Simulation summary

[DFT-PBEsol] Hf2Au3Ga3 [Amm2], -2.4% uniaxial strain along [001]: density of states within about 0.2 eV of the Fermi level = 0.499 states/eV per atom, energy relative to the unstrained cell = 3.442 meV/atom, uniaxial stress, positive in tension = -2.594 GPa
[DFT (r2SCAN)] BiSbS4 [#187]: density of states within about 0.2 eV of the Fermi level = 0.567 states/eV per atom
[DFT-PBEsol] BaSrHf2O6 [I-42m]: energy of formation = -3.5 eV per atom
[DFT-PBE] CrTiP [#189]: volume = 13 Å³ per atom [expt.: volume 12.96 Å³/atom (diffraction)]
[DFT-PBE] FeLi2O3 [#36]: net moment = 0.0 μB per atom
[DFT (r2SCAN)] Bi2BaTe4, isolated sheet: mean electron mass = 0.14 electron masses
[TPSS] HfSnO3 [#221]: lowest optical phonon at the zone centre (negative if imaginary) = -173.2 cm⁻¹
[DFT-PBEsol] LiBGeO4 [#82], under biaxial strain of +1.2% in the (001) plane: volume = 10 Å³ per atom [expt.: unstrained LiBGeO4 (I-4): volume 9.99 Å³/atom (diffraction)]
[DFT (LDA)] ReMoS4, isolated sheet, under an in-plane biaxial strain of +1.5%: calculated band gap = 0.0 eV
[DFT (LDA)] GaAlN2 [R3m], +3% biaxial strain in the (11-20) plane (remark: without LO-TO splitting): top optical phonon = 672 cm⁻¹
[HSE06@PBE] CdMgCl4, isolated sheet: electron affinity = 3.1 eV
[WC] L12 AuFe3: density of states within about 0.2 eV of the Fermi level = 0.936 states/eV per atom, spin polarisation near the Fermi level = -63.31 %, largest spin moment on one atom = 2.509 μB
[SevenNet-l3i5+D3(BJ) (machine-learned potential)] Sc4GeO8 [C2/m] (remark: without LO-TO splitting): top optical phonon = 687 cm⁻¹
[DFT-PBEsol] Zn4AgMn3 [#65], lattice fixed to that of Mn3CuZn4: net moment = 1.0 μB per atom
[PBE+D3(BJ)] NbS2 [P-3m1], +1% biaxial strain in the (0001) plane: density of states within about 0.2 eV of the Fermi level = 0.583 states/eV per atom, mean Fermi velocity = 4.575 10⁵ m/s, energy relative to the unstrained cell = 2.171 meV/atom, mean in-plane stress, positive in tension = 1.919 GPa
[PBE+U] VLiCsO3 [#63]: volume = 17 Å³ per atom
[HSE06@PBE] MoWO6 [#103]: calculated band gap = 2.4 eV
[r2SCAN+D3(BJ)] bromine trifluoride (BrF3) [#36], +1% [001] uniaxial strain: density = 3.771 g/cm³, longest distance from Br to its first shell of neighbours = 1.802 Å
[DFT-PBE] IrMnSi [#62], lattice fixed to that of MnCoSi: density of states within about 0.4 eV of the Fermi level = 0.652 states/eV per atom, spin polarisation near the Fermi level = -11.67 %, largest spin moment on one atom = 2.452 μB
[DFT-PBE] scheelite-type bismuth(III) arsenate, under biaxial strain of -1% in the (001) plane: volume = 13 Å³ per atom [expt.: unstrained BiAsO4 (I41/a): volume 12.58 Å³/atom (diffraction)]
[DFT-PBEsol] half-Heusler BiNiY, under biaxial strain of -3% in the (001) plane: energy relative to the unstrained cell = 28.00 meV/atom, mean in-plane stress, positive in tension = -7.186 GPa
[PET-OMAD-S (machine-learned potential)] Mo3Nb [#166] (remark: without LO-TO splitting): top optical phonon = 259 cm⁻¹
[rSCAN] ReNiSb [F-43m]: calculated band gap = 0.0 eV
[r2SCAN+D3(BJ)] Cd4Se2STe [#25], -1.5% [100] uniaxial strain: mean electron mass = 0.10 electron masses
[DFT-PBE] B2 FeCo (remark: doubtful): mean Fermi velocity = 3.646 10⁵ m/s
[DFT-PBE] Mg2CdZnO4 [P4/mmm]: elastic constant C33 = 225.4 GPa, elastic constant C44 = 84.85 GPa
[DFT-PBE] CuAgCl2 [P4/mmm]: elastic constant C44 = 7.12 GPa, Poisson's ratio (Hill average) = 0.442, longitudinal speed of sound in a polycrystal = 3.306 km/s, transverse speed of sound in a polycrystal = 1.064 km/s, elastic Debye temperature = 133.4 K
[PET-MAD-S 1.6 (machine-learned potential)] Pb2SSe [#74]: bulk modulus = 52 GPa
[DFT-PBE] GaFe3O6 [#146], under biaxial strain of +1% in the (0001) plane: volume = 10 Å³ per atom
[DFT (LDA)] titanium ditelluride (TiTe2), isolated sheet (remark: doubtful): work function = 5.4 eV
[HSE06@PBE] Ge2SSe [#31]: calculated band gap = 1.2 eV [expt.: Ge2SSe (alloy, Pnma): band gap 1.28 eV (optical absorption)]
[DFT-PBE] GaIn2As2Sb [#164], under biaxial strain of -0.8% in the (0001) plane: lattice constant a = 3.965 Å, lattice constant c = 10.52 Å, density = 6.618 g/cm³, mean distance to the nearest neighbour = 2.827 Å, shortest distance from Ga to its first shell of neighbours = 2.733 Å, longest distance from Ga to its first shell of neighbours = 2.733 Å